DFT results

crystal  space group  case  method  remark  result  expt.
wurtzite magnesia  -  -  PET-OMat-S (machine-learned potential)  without LO-TO splitting  top optical phonon 516 cm-1  MgO (rocksalt, Fm-3m): highest zone-centre phonon 396.5 cm⁻¹ (single crystal, 295 K, infrared reflectance)
AlInSc3N5  I4mm  +2% biaxial strain in the (110) plane  PBEsol  doubtful: the gap is so narrow that the bands may be inverted  hole mass (harmonic mean over directions) 0.339 m_e  -